Computed values

crystal & space group & case & functional & remark & result & measured \\
\hline
O1-NiO₂ & P3̄m1 & Hf-for-Ni substitution, sublattice concentration 1/9 & r²SCAN+D3(BJ) & doubtful & unit-cell edge length c 4.507 Å & - \\
Ag2PbSnCl6 & R3 & F substituting for Cl (site 1 of 2), 1 in 24 & DFT (PBEsol) & - & unit-cell edge length c 18.19 Å; ⟨dNN⟩ (dopant site, 4-fold coordination) 2.686 Å; volume change per atom -1.371 % & - \\
tetragonal Ir₄Cu & I4/m & Ag-for-Ir substitution, doped with 25% silver & DFT (r2SCAN) & - & unit-cell edge length c 3.828 Å; ⟨dNN⟩ (dopant site, 12-fold coordination) 2.735 Å; volume change per atom 3.513 % & - \\
YbOBr & P4/nmm & Cl substituting for Br, 1 in 8 & r²SCAN+D3(BJ) & doubtful & unit-cell edge length c 8.335 Å & - \\
AlB2-type YSi₂ & - & Re-for-Y substitution, doped with 12.5% rhenium & DFT (r2SCAN) & - & unit-cell edge length c 3.930 Å; ⟨dNN⟩ (dopant site, 12-fold coordination) 2.962 Å; volume change per atom -1.115 % & - \\
Bi6MoO12 & R-3 & S substituting for O (next to 2 Bi), 8.33% S & hybrid DFT (HSE06) & - & unit-cell edge length c 9.357 Å; ⟨dNN⟩ (dopant site, 2-fold coordination) 2.695 Å; volume change per atom 10.29 % & - \\
rhombohedral K₂TlGaF₆ & R3̄ & Cl-for-F substitution, sublattice concentration 1/18 & hybrid DFT (HSE06) & - & unit-cell edge length c 15.17 Å; average distance from the dopant site to its nearest neighbor 2.539 Å; volume change per atom 2.839 % & - \\
orthorhombic YPd₅Al₂ & Fmmm & Ga-for-Al substitution, sublattice concentration 1/8 & DFT (r2SCAN) & - & unit-cell edge length c 14.89 Å; ⟨dNN⟩ (dopant site, 12-fold coordination) 2.699 Å; volume change per atom 0.098 % & - \\
trigonal Se & P3₁21 & substitutional Ge impurity, doped with 5.56% germanium & r²SCAN+rVV10 & - & unit-cell edge length c 5.060 Å; ⟨dNN⟩ (dopant site, 2-fold coordination) 2.485 Å; volume change per atom -5.418 % & - \\
tetragonal Y₃Pt₂Ni & P4/mmm & - & DFT (r2SCAN) & doubtful: the k-mesh, or the interpolation on it, may be too coarse & unit-cell edge length c 10.35 Å & - \\
tetragonal YbCuAs₂ & P4/nmm & - & DFT (r2SCAN) & - & unit-cell edge length c 9.744 Å & a = 3.841, c = 9.729 Å (ZrCuSi2 type, 20 K, neutron powder diffraction) \\
rhombohedral ordered TlO₃Br₀.₅Cl₀.₅ & R3m & - & DFT (r2SCAN) & doubtful & unit-cell edge length c 16.33 Å & - \\
NaH3PNO3 & P63 & Ag substituting for Na, 1 in 6 & DFT (r2SCAN) & doubtful & unit-cell edge length c 6.036 Å & - \\
trigonal Zr₆C₂N & P3̄1m & - & DFT (r2SCAN) & - & unit-cell edge length c 5.382 Å & - \\
quartz (SiO₂) & P3₂21 & Se-for-Si substitution, sublattice concentration 1/9 & DFT (PBEsol) & - & unit-cell edge length c 5.248 Å; ⟨dNN⟩ (dopant site, 4-fold coordination) 1.838 Å; volume change per atom 4.378 % & - \\
hexagonal SrTa₄O₁₁ & P6₃22 & Se-for-O substitution (site 2 of 3), sublattice concentration 1/22 & hybrid DFT (HSE06) & - & unit-cell edge length c 12.30 Å; ⟨dNN⟩ (dopant site, 2-fold coordination) 2.500 Å; volume change per atom 3.466 % & - \\